Simulation summary

Within hybrid DFT (HSE06), the (11-20) surface of YZr3C2S2 (space group P3m1) (5.2 Å film) is found to have a calculated VBM–CBM gap of 0.00 eV.
PtZn3(100) surface (space group I4/mmm) (9.5 Å film) was studied in DFT (r2SCAN), where its calculated VBM–CBM gap equals 0.00 eV.
Within DSH, Cs3H2F (space group Immm) is found to have a calculated VBM–CBM gap of 5.57 eV.
Cs3RbPb4Br12 (space group Im-3m) was studied in hybrid DFT (HSE06), where its calculated VBM–CBM gap equals 2.34 eV.
AgIn4(001) surface (space group I4/m) (7.3 Å film) was studied in DFT (PBEsol), where its calculated VBM–CBM gap equals 0.00 eV.
CaBiSe2F (space group P4/nmm) was studied in r2SCANh, where its calculated VBM–CBM gap equals 1.34 eV.
Y2ScAu(100) surface (space group Imm2) (5.4 Å film) was studied in DFT (r2SCAN), where its calculated VBM–CBM gap equals 0.00 eV.
WPt2Ni2(001) surface (space group C2/m) (8.6 Å film) was studied in hybrid DFT (HSE06), where its calculated VBM–CBM gap equals 0.00 eV.
Sr2IrRhO8 (space group C2) was studied in DFT-LDA, where its calculated VBM–CBM gap equals 0.00 eV.
Within hybrid DFT (HSE06), MnCo4Te6 (space group R-3) (remark: not the ground state) is found to have a calculated VBM–CBM gap of 0.00 eV.
YTi6Sn4(10-11) surface (space group R-3m) (14.5 Å film) was studied in hybrid DFT (HSE06), where its calculated VBM–CBM gap equals 0.00 eV.
Na2Li2SrP2(11-20) surface (space group R-3m) (4.4 Å film) was studied in rev-vdW-DF2, where its calculated VBM–CBM gap equals 0.46 eV.
CrAlF6(11-20) surface (space group R-3) (9.9 Å film) was studied in DFT (PBEsol), where its calculated VBM–CBM gap equals 0.99 eV.
Within DFT (r2SCAN), SrRuRhP2 (space group I-4m2) is found to have a calculated VBM–CBM gap of 0.00 eV.
Within DFT (r2SCAN), Hf2ZrNi(110) surface (space group P4/mmm) (8.9 Å film) is found to have a calculated VBM–CBM gap of 0.00 eV.
Within hybrid DFT (HSE06), Ca2LaCu4Ga2(110) surface (space group C2/m) (7.8 Å film) is found to have a calculated VBM–CBM gap of 0.00 eV.
Within hybrid DFT (HSE06), Y3Ag3Si2Ge(10-10) surface (space group P-62m) (6.0 Å film) is found to have a calculated VBM–CBM gap of 0.00 eV.
Within hybrid DFT (HSE06), a film, in (100) orientation, of Rb2MgHF3 (about 10 Å thick ({100} on the underlying tetragonal axes), with Tl for the outermost Rb) is found to have a calculated VBM–CBM gap of 3.40 eV.
Within hybrid DFT (HSE06), the (010) surface of NbW4Mo2 (space group Fmm2) (8.9 Å film) is found to have a calculated VBM–CBM gap of 0.00 eV.
Ba2IrO3(010) surface (space group Immm) (6.0 Å film) was studied in DFT (r2SCAN), where its calculated VBM–CBM gap equals 0.00 eV.
Within hybrid DFT (HSE06), ZnCdSn2O6 (space group R3) is found to have a calculated VBM–CBM gap of 2.77 eV.
Within DFT-LDA, a film, in (101) orientation, of NbPd (about 9 Å thick ({111} on the underlying cubic axes), with Ta for the outermost Nb) is found to have a calculated VBM–CBM gap of 0.00 eV.
Within DFT (PBEsol), the (100) surface of AgCuAl2Se4 (space group I-42m) (8.4 Å film) is found to have a calculated VBM–CBM gap of 0.57 eV.
NaHgF3(11-20) surface (space group R3c) (8.8 Å film) was studied in r2SCAN+D3(BJ)-ATM, where its calculated VBM–CBM gap equals 2.68 eV.
Sr2RhZn(11-20) surface (space group R3m) (4.3 Å film) was studied in DFT (PBEsol), where its calculated VBM–CBM gap equals 0.00 eV.
The (110) surface of Zr3FeN (space group Cmcm) (12.5 Å film) was studied in hybrid DFT (HSE06), where its calculated VBM–CBM gap equals 0.00 eV.
Within hybrid DFT (HSE06), LaScSe2(11-20) surface (space group R-3m) (4.0 Å film) is found to have a calculated VBM–CBM gap of 0.00 eV.
Within DFT (r2SCAN), BaMg2AuSi(100) surface (space group I4mm) (4.5 Å film) is found to have a calculated VBM–CBM gap of 0.00 eV.
Ag2In4AsPTe4 (space group C222) was studied in vdW-DF-cx, where its calculated VBM–CBM gap equals 0.00 eV.
Ba3In2O5Se (space group P4/mmm) was studied in r2SCAN0, where its calculated VBM–CBM gap equals 2.48 eV.
The (010) surface of CeNbO4 (space group C2/c) (5.6 Å film) was studied in hybrid DFT (HSE06) (remark: doubtful), where its calculated VBM–CBM gap equals 4.05 eV. In experiments on bulk CeNbO4 (monoclinic fergusonite, C2/c), the band gap is 3.25 eV (powder, 300 K, diffuse reflectance).
Within MS1, Rb4HClBr2 (space group P2/m) is found to have a calculated VBM–CBM gap of 4.30 eV.